## Ni$_3$Bi$_2$S$_2$ (R-3m)
r2SCAN results
average volume per atom: 21 Å³ per atom
observed: Ni3Bi2S2 (C2/m): volume = 18.28 Å³/atom (diffraction)

## RbTiCl$_4$ (Cmcm)
r²SCAN+rVV10 results
average volume per atom: 27 Å³ per atom